Calculated properties

trigonal Hg6S4SeTe in P3m1 was studied in r2SCAN, where its volume per atom equals 28 Å³ per atom.
tetragonal Pt8Cu2ZnHg in I4/mmm was studied in HSE06, where its volume per atom equals 15 Å³ per atom.
Experimentally, unstrained BaAl2O4 (P6322) has a volume of 14.82 Å³/atom (diffraction). Within MACE-MPA-0 (machine-learned potential), paraelectric barium aluminate (uniaxial strain ε = +3% along [0001]) is found to have a volume per atom of 16 Å³ per atom.
cubic Ti2WCu in Fm-3m was studied in LDA, where its volume per atom equals 14 Å³ per atom.
rhombohedral CuSnAsTe in R3m was studied in HSE12s, where its volume per atom equals 27 Å³ per atom.
Within HSE06, MnSi2 in P4/mmm is found to have a volume per atom of 13 Å³ per atom.
Within PBEsol, TaNi5 in P-62m is found to have a volume per atom of 11 Å³ per atom.
hexagonal Ta4AuC2S in P-6m2 was studied in MACE-MPA-0 (machine-learned potential) (remark: doubtful: it relaxed to a cell whose proportions differ from the given one's by over 8%), where its volume per atom equals 14 Å³ per atom.